Computed values

[PBE+U] KNaMn2F6 (P21/m): maximum local spin moment = 4.660 μB
[DFT-PBEsol] Sn4PbTe5 (#139), biaxially strained by +2% in the (100) plane: strain energy Es = 6.938 meV/atom, average in-plane normal stress (+ tensile, − compressive) = 1.705 GPa
[DFT-PBE] Sc3Mn2Ge3 (Cmcm): lattice parameter a = 4.038 angstrom, unit cell dimension b = 10.51 angstrom, unit-cell edge length c = 13.29 angstrom
[DFT-PBE] VTiO4 (#65): average DOS within approximately ±0.2 eV of the Fermi level = 0.466 states/eV per atom, spin polarisation in the vicinity of the Fermi level = 99.31 %, maximum local spin moment = 0.918 μB
[DFT-PBEsol] wurtzite indium(III) nitride: elastic stiffness coefficient c44 = 47.86 GPa, Poisson's ratio (Voigt–Reuss–Hill average) = 0.323, Vickers hardness HV from an empirical formula = 8.172 GPa, longitudinal wave velocity of the polycrystalline aggregate = 5.480 km/s, aggregate shear-wave velocity VS = 2.800 km/s, ΘD (elastic) = 374.6 K [measured: Vickers hardness 11.2 GPa, Debye temperature 660 K (wurtzite, calorimetric, calorimetry); InN (P63mc): C44 55 GPa (film, grazing-incidence inelastic x-ray scattering)]
[AM05] ZnHg2Te3 (#156): bulk modulus B = 40 GPa
[PW91] L12 Cu3Pt: lowest zone-center optical phonon frequency (negative if imaginary) = 122.1 cm^-1
[MACE-MPA-0+D3(BJ) (machine-learned potential)] wurtzite gallium(III) phosphide: volume per atom = 20.3 Å3/atom [measured: GaP (F-43m): volume 20.24 Å³/atom (diffraction)]
[DFT-PBE] CoNiSi4 (C2/m), -3% biaxial strain in the (010) plane: average DOS within approximately ±0.4 eV of the Fermi level = 0.193 states/eV per atom, average in-plane normal stress (+ tensile, − compressive) = -11.01 GPa
[vdW-DF2] PtZrS4 (#10), biaxially strained by +1.5% in the (100) plane: me* = 0.47 m₀
[PET-MAD-S 1.6 (machine-learned potential)] HfO2 (P42/nmc): lowest zone-center optical phonon frequency (negative if imaginary) = 55.31 cm^-1
[DFT-PBE] Cd2Sn2S2TeSe (Pmm2): density = 5.893 g/cc, mean NN distance = 2.823 angstrom, lattice parameter a = 4.106 angstrom, unit cell dimension b = 6.029 angstrom, unit-cell edge length c = 16.68 angstrom, average of the 6 shortest interatomic distances from the Cd site = 2.958 angstrom